Formula  Symmetry  System  Theory  Remark  Result  experimental value
Mg3Sc3Pt2  P-62m  -  MS-PBEl  doubtful  density of states within about 0.2 eV of the Fermi level 0.700 states/eV per atom  -
Cu2Al2SeS3  C2  -  HSE06  -  highest zone-centre vibration of the computed cell 438.4 cm⁻¹; energy of mixing from CuAlSe2 and CuAlS2 in the I-42d structure 5.590 meV/atom  -
Sr4PoS3  Pm-3m  -  r2SCAN  -  energy of formation -2.18 eV/atom  -
MgCd4SeS4  I-4  -  PET-OMAD-S+D3(BJ) (machine-learned potential)  -  energy of formation -0.79 eV/atom  -
GaAlAsBi  P3m1  in the unit cell of GaAlAsSb  HSE06  -  density of states within about 0.2 eV of the Fermi level 0.027 states/eV per atom  -
TiZnAl  P-6m2  in the unit cell of TiZnGa  LDA  without LO-TO splitting  top optical phonon 399 cm-1  -
Ca4HfGe3O12  P-1  -  r2SCAN  -  static permittivity 21.5  -
LiCo2Ge  I4/mmm  -  HSE06  -  volume 10.5 Å³/atom  LiCo2Ge (Fm-3m): volume 11.41 Å³/atom (diffraction)
Ca2Os2Ge2C  C2/m  -  vdW-DF3-opt2  -  volume 18.0 Å³/atom  -
RhAlBr6  C2  -  rVV10  -  volume 27.0 Å³/atom  -
Sc3GeSe2  Immm  -  HSE06  -  density of states within about 0.2 eV of the Fermi level 0.254 states/eV per atom  -
Sn2PbSi  I-42d  under uniaxial strain of -2% in the [110] direction  r2SCAN+SOC  -  density of states within about 0.2 eV of the Fermi level 0.052 states/eV per atom  -
LaScIn2O6  R-3  +1.6% uniaxial strain along [11-20], other dimensions held  r2SCAN  -  energy relative to the unstrained cell 2.851 meV/atom; uniaxial stress, positive in tension 3.729 GPa  -
Ba2Ag  Amm2  -  MS-B86bl  -  volume 48.9 Å³/atom  -
SrMg2TeO6  R-3  at 5 GPa  QSGW  -  computed smallest direct gap 7.717 eV  -
Ba2CaTe3  P-3m1  -  GLLB-SC  -  hole mass (harmonic mean over directions) 0.473 m_e  -
Ba4N2HI  R-3m  -  LDA  doubtful: it includes the strain energy of another functional's geometry  energy of formation -1.02 eV/atom  -
rhombohedral BiFeO3  R3c  -3% biaxial strain in the (0001) plane  SCAN+rVV10  -  volume 11.8 Å³/atom  unstrained BiFeO3 (R3c): volume 12.40 Å³/atom (10 K, diffraction)
Ta5Fe  Cmmm  -  r2SCAN  -  lowest optical phonon at the zone centre (negative if imaginary) 112.3 cm⁻¹  -
SrO2  Cmcm  -2% uniaxial strain along [100]  GAM  without LO-TO splitting  top optical phonon 830 cm-1  unstrained SrO2 (I4/mmm): highest zone-centre phonon 865 cm⁻¹ (powder, Raman)
RbAgTe  P63/mmc  -  SevenNet-l3i5 (machine-learned potential)  -  lowest optical phonon at the zone centre (negative if imaginary) 30.16 cm⁻¹  -
MgCd2Zn3O6  P3m1  -  MACE-MPA-0 (machine-learned potential)  -  lowest optical phonon at the zone centre (negative if imaginary) 29.32 cm⁻¹  -
RhAs  P6_3/mmc  -  MACE-MPA-0 (machine-learned potential)  -  volume 16.4 Å³/atom  RhAs (Pnma): volume 15.09 Å³/atom (diffraction)
Al3P2As  Pmn21  -  SOGGA11-X  -  computed band gap 3.75 eV  -
ScTi2Zn6  P6/mmm  -  LAK  doubtful: it includes the strain energy of another functional's geometry  energy of formation -0.21 eV/atom  -
CsIrSe2  R-3m  -  mBJ  -  hole mass (harmonic mean over directions) 0.781 m_e  -
Au2AlGaS4  I-4  in the unit cell of Ag2AlGaS4  r2SCAN  -  lowest optical phonon at the zone centre (negative if imaginary) -53.27 cm⁻¹  -
Sc4Zr2In2ON  I4/mmm  -  r2SCAN  -  density of states within about 0.4 eV of the Fermi level 0.649 states/eV per atom; highest zone-centre vibration of the computed cell 510.5 cm⁻¹; energy of mixing from Sc2ZrInO and Sc2ZrInN in the P4/mmm structure -2.480 meV/atom  -
Sc2CuSn  P4/mmm  -  PBEsol  -  volume 19.2 Å³/atom  -
PbGeSi6  Cm  -  optB86b-vdW  -  energy of formation 0.20 eV/atom  -
Rb2CsKAg4S4  C2/m  -  HSE06  -  shortest distance from S to its first shell of neighbours 2.519 Å; longest distance from S to its first shell of neighbours 2.563 Å  -
Sn3Pb2Si3  Amm2  at 3 GPa  mBEEF  -  volume 28.5 Å³/atom  -